AgAlSiTe4 (I-4) by WC => conduction-band effective mass 0.48 m_0
IrGe (Pnma) by SOGGA => theoretical band gap 0.00 eV [experiment: band gap 0 eV (B13, MnP type, a metal, no gap)]
PdTe2Br6 (P-1), at 2 gigapascals by rVV10 => harmonic mean of the directional hole effective masses 0.887 m_0
IrCo2CuGa4 (R-3m) by DFT-HSE06 (remark: doubtful: a missing or small moment may come from starting with too little spin, or none) => electronic density of states near the Fermi level (within about 0.2 eV) 0.377 states/eV per atom
La3Ga (P4/mmm) by DFT-PBEsol (remark: without LO-TO splitting) => highest optical phonon frequency at Γ 131 cm-1
Hf2ReS3Se3 (Cm) by r2SCAN+D3(BJ) => formation energy per atom -1.15 eV/atom
YAgCuIn (F-43m) by WC => formation energy per atom -0.35 eV/atom
NbSn2Se2S4 (C2/m) by HSE06+D3(BJ) => volume per atom 21.9 A^3/atom
Ru2Al3 (I4/mmm), -1.5% uniaxial strain along [100] by DFT-PBEsol (remark: doubtful: the average over energy may be far from the value at the Fermi level itself, and can even change the other way) => electronic density of states near the Fermi level (within about 0.2 eV) 0.280 states/eV per atom
C50H60N4S2 (P-1), at 2 gigapascals by PET-OMat-S+D3(BJ) (machine-learned potential) => volume per atom 8.1 A^3/atom [experiment: C50H60N4S2 (P-1) at ambient pressure: volume 9.71 Å³/atom (293 K, diffraction)]
ZrTaCoNi3 (Cc) by DFT-PBEsol => formation energy per atom -0.31 eV/atom
Fe3CoAl4 (P4/mmm) by WC => theoretical band gap 0.00 eV
TaVNi6 (Pmm2), +1.2% biaxial strain parallel to (010) by DFT-PBEsol => volume per atom 11.5 A^3/atom
CsRbSnI6 (P42/mmc) by vdW-DF2 => energy relative to the F-43m ordering -0.482 meV/atom
MgO2 (Pa-3) by DFT-HSE06 => lattice parameter along the a axis 4.831 Å, volumetric mass density 3.316 g/cm^3, average nearest-neighbour interatomic distance 1.672 Å [experiment: density 3.3 g/cm³; MgO2 (Pa-3): a = 4.839 Å (nanostructure, powder XRD matched to a JCPDF card)]
RuFeCoGa (P4_2/mmc) by HSE03 => theoretical band gap 0.00 eV
CV2 (P-3m1), -2% biaxial strain parallel to (11-20) by DFT (LDA) => volume per atom 10.1 A^3/atom [experiment: unstrained CV2 (Pbcn): volume 10.99 Å³/atom (diffraction)]
MgTiPd4 (Cmmm) by DFT-HSE06 => theoretical band gap 0.00 eV
Ba2ZnO3 (Immm), +2% uniaxial strain parallel to [100] by DSH => theoretical band gap 3.16 eV
AsOF (Cc), +2% biaxial strain in the (100) plane by TASK => theoretical direct band gap 5.664 eV
Mg3Pt3Al2 (Immm) by PET-OMat-S (machine-learned potential) => compression modulus 97 GPa
FePt2Pd6 (C2/m), [001]–[010] shear strain: +4.5% by vdW-DF2 => net spin moment 0.54 μB per atom
Co6Zn2CdSi3 (Cmmm) by DFT-PBEsol => lattice parameter along the a axis 3.803 Å, b lattice parameter 11.42 Å, lattice parameter c 6.254 Å, volumetric mass density 8.328 g/cm^3, average nearest-neighbour interatomic distance 2.376 Å
Ta2Co (I4/mcm), uniaxial strain ∥ [110]: +3%, transverse dimensions constant by DFT-PBEsol (remark: doubtful: the average over energy may be far from the value at the Fermi level itself, and can even change the other way) => electronic density of states near the Fermi level (within about 0.2 eV) 0.876 states/eV per atom